DFT results

Q: What does r²SCAN give for cubic CuO (space group F-43m) (under uniaxial strain of +1.2% in the [110] direction) (remark: without LO-TO splitting)?
A: The highest-frequency Γ mode without LO–TO splitting is 320 cm⁻¹.
Experiment gives unstrained CuO (monoclinic (tenorite), C2/c) a highest zone-centre phonon of 625 cm⁻¹ (powder, 300 K, Raman spectroscopy).

Q: What does r²SCAN give for rhombohedral Hg2Cd3S3Te2 (space group R3m) (remark: without LO-TO splitting)?
A: The highest-frequency Γ mode without LO–TO splitting is 284 cm⁻¹.